First-principles data

[HSE06] CuGe3Sr (I4mm): bulk modulus B = 67 GPa
[HSE06] Al2GaInN4 (C2/m): calculated E_g^dir = 3.543 eV
[r²SCAN+D3(BJ)] CH7N7O4 (Pc), under 4 GPa (remark: doubtful): m_h* (harmonic average over directions) = 4.840 m_0
[LDA+SOC] Cl4KLa (P4/mmm): cell volume per atom = 26.7 Å^3/atom
[r²SCAN+D3(BJ)] C10H10O4Te2 (P-1), under 1 GPa: m_h* (harmonic average over directions) = 1.022 m_0
[r2SCAN] Al4Cu2Rh (Cmmm): density of states within about 0.2 eV of the Fermi energy = 0.228 states/eV per atom
[GFN1-xTB (tight binding)] CGeSi (Ima2), under 9 GPa (remark: doubtful: it relaxed to a cell whose proportions differ from the given one's by over 8%): cell volume per atom = 13.3 Å^3/atom
[AM05] Ag2LiSe4Ta (P-42m): m_e* = 1.07 m_0
[PET-OMat-S (machine-learned potential)] A15 Nb3Si (Pm-3n), under biaxial strain of -2.25% in the (001) plane: strain energy E_s = 13.22 meV per atom, half-trace of the in-plane stress tensor (compression negative) = -6.721 GPa
[LDA] CoSiTa (P-42m) (remark: doubtful): optical constant n at 193 nm = 1.387
[DD-r²SCANH] Ba2O8Sr4Ti (I4/mmm): strong-absorption onset (α = 10 μm⁻¹) = 5.465 eV, reflectance at 589 nm = 9.051 %, optical constant n at 589 nm = 1.861, absorption index k at 589 nm = 0.000, optical constant n at 193 nm = 2.020, absorption index k at 193 nm = 0.866
[r2SCAN] O7TaY3 (Cmcm), under biaxial strain of -3% in the (010) plane (remark: doubtful): m_e* = 1.27 m_0
[HSE06] Hf5Cd4Al (P4/mmm), +1.5% biaxial strain in the (001) plane (remark: doubtful): strain energy E_s = 1.920 meV per atom
[G0W0+BSE] FHMg (Pmn21): absorption index k at 193 nm = 0.000
[AM05] O3SnZn (I4/mcm) (remark: doubtful): m_h* (harmonic average over directions) = 1.909 m_0
[BEEF-vdW] C30H16N9 (P-1): magnetic moment per atom = 0.02 Bohr magnetons per atom
[HSE06] Al5InPSb5 (P3m1) (remark: doubtful: it includes the strain energy of another functional's geometry): ΔE_f = -0.28 eV/atom
[SevenNet-l3i5 (machine-learned potential)] Hf3MoSe6 (R-3): cell volume per atom = 22.2 Å^3/atom
[HSE06] NbS4Y (I41/a): calculated energy gap = 1.73 eV
[LDA] CuN2 (R-3m): cell volume per atom = 8.6 Å^3/atom
[HSE06+D3] C4H6O2Se2 (P-1), at the lattice parameters of C4H6O2S2 (remark: doubtful): m_h* (harmonic average over directions) = 2.705 m_0
[r2SCAN] CoGa5La (P4/mmm): cell volume per atom = 18.5 Å^3/atom
[vdW-DF-cx] CrMo3C2N2 (P-6m2) (remark: doubtful: it includes the strain energy of another functional's geometry): ΔE_f = -0.53 eV/atom
[HSE06+D3] C2H8MgN2O4S2 (P21/c), under 4 GPa: lattice parameter along the a axis = 7.156 Å, cell parameter along the b axis = 9.047 Å, lattice parameter c = 6.291 Å, mass per unit volume = 1.825 g/cm3, average nearest-neighbor distance = 1.140 Å, shortest bond length from O to its first coordination sphere = 0.973 Å [lab value: C2H8MgN2O4S2 (P21/c): a = 7.869, c = 7.488 Å (diffraction, on the paper's own axes)]
[r2SCAN] IrNi2Sn (P4/mmm): density of states within about 0.2 eV of the Fermi energy = 0.953 states/eV per atom, Fermi-surface average of v_F = 2.255 10⁵ m/s
[B3LYP] AsAuIn2S2 (I-4m2), at the lattice parameters of AgIn2AsS2: calculated E_g^dir = 0.268 eV
[LDA] CrPPt5 (P4/mmm), parallel spin configuration: cell volume per atom = 14.5 Å^3/atom
[HSE06] ZnGe3C2 (P3m1) (remark: doubtful: it includes the strain energy of another functional's geometry): ΔE_f = 0.87 eV/atom
[PBEsol] AlIn4P5 (I-4m2): cell volume per atom = 24.3 Å^3/atom
[MS0] MgAgAlSe3 (Cm), -3% uniaxial strain along [010], other dimensions held: m_h* (harmonic average over directions) = 0.937 m_0
[PBEsol+DMFT] AlCo3 (Pm-3m): largest long-lived d-shell local moment in the paramagnetic state = 0.562 Bohr magnetons, largest instantaneous d-shell moment m_inst = 1.504 Bohr magnetons, QP mass enhancement = 1.991
[PBEsol] Mo16AgAu (C2/m), -0.8% uniaxial strain along [100]: calculated energy gap = 0.00 eV